CrTe2, sheet by revPBE -> work function 5.11 eV
In3GaTeSe3 (P3m1, #156), +2.25% shear strain between [11-20] and [1-100] by PBE+D3 -> theoretical band gap 0.15 eV
WSiC2 (P3m1, #156), +1% uniaxial strain along [11-20], other dimensions held by r²SCAN -> density of states within about 0.2 eV of the Fermi level 0.348 states/eV per atom
Bi2TeSe (P3m1) by HSE06 (remark: doubtful: the step to a band edge, which was taken from another method's bands, may not hold here) -> theoretical smallest direct gap 0.202 eV
Ga5P2As2Sb (Cm), -4.5% biaxial strain in the (001) plane, other dimensions held by MACE-MPA-0 (machine-learned potential) -> energy relative to the unstrained cell 50.71 meV/atom, mean in-plane stress, positive in tension -8.460 GPa
Pd2CdAl3 (Fmm2, #42) by PET-OMat-S (machine-learned potential) -> bulk modulus 87 GPa
HfZr3O8 (I-42m, #121), -1.2% biaxial strain in the (001) plane by GGA-PBE -> strain normal to the (001) plane 0.555 %
In3GaP4 (P-4m2, #115), -1.6% biaxial strain in the (001) plane by GGA-PBE -> volume 24.6 Å³ per atom
FeNiB (Fmmm), -3% biaxial strain in the (010) plane, other dimensions held by optB88-vdW -> density of states within about 0.2 eV of the Fermi level 0.891 states/eV per atom, spin polarisation near the Fermi level -9.55 %, largest spin moment on one atom 1.447 μB
AgCu5Sn2 (Pmm2, #25) by r²SCAN -> volume 14.9 Å³ per atom
TiSiO4 (F-43m) by SevenNet-l3i5+D3(BJ) (machine-learned potential) -> volume 20.8 Å³ per atom
Zn2AsI (P-6m2, #187), at 0.5 GPa by GGA-PBEsol (remark: without LO-TO splitting) -> top optical phonon 193 cm⁻¹
WMoSe4, sheet, -0.5% biaxial strain in its plane by MACE-MPA-0 (machine-learned potential) -> energy relative to the unstrained cell 0.773 meV/atom, mean in-plane stress, positive in tension -0.786 N/m
MoVN2 (P4/mmm) by PET-OMAD-S (machine-learned potential) -> volume 9.2 Å³ per atom
cubic BaZrO3 (Pm-3m), at 3 GPa by GGA-PBE (remark: without LO-TO splitting) -> top optical phonon 493 cm⁻¹ [experiment: BaZrO3 (cubic perovskite, Pm-3m) at ambient pressure: highest zone-centre phonon = 516 cm⁻¹ (single crystal, infrared reflectivity with Kramers-Kronig analysis)]
ScInGaN3 (Imm2, #44) by GGA-PBEsol -> bulk modulus 153 GPa
Pt5NiGe2Si2 (Cm, #8), -3% biaxial strain in the (001) plane, other dimensions held by LDA (remark: doubtful) -> energy relative to the unstrained cell 42.31 meV/atom
Ba3HfZr2O9 (Cmmm) by LAK -> theoretical band gap 4.00 eV
HoMn9Ge2 (I41/amd) by GGA-PBE -> lattice constant a 9.911 Å, lattice constant c 6.371 Å
InSe (indium monoselenide), isolated sheet, +0.5% biaxial strain in its plane by GGA-PBE -> mean distance to the nearest neighbour 2.680 Å, height between the outermost atoms 5.354 Å, shortest distance from Se to its first shell of neighbours 2.680 Å, longest distance from Se to its first shell of neighbours 2.680 Å
Li2BiNbO6 (R3, #146) by PET-OMAD-S (machine-learned potential) -> lowest optical phonon at the zone centre (negative if imaginary) 134.1 cm⁻¹
Ni4B3 (C2/c), -1% biaxial strain in the (100) plane by CHGNet 0.3.0 (machine-learned potential) -> energy relative to the unstrained cell 0.708 meV/atom, mean in-plane stress, positive in tension -0.955 GPa
ScBN2 (Amm2, #38), on the lattice of AlBN2 by LDA -> density of states within about 0.2 eV of the Fermi level 0.146 states/eV per atom
Rb4HfPtBr12 (P-3m1) by GGA-PBE -> energy of formation -1.46 eV per atom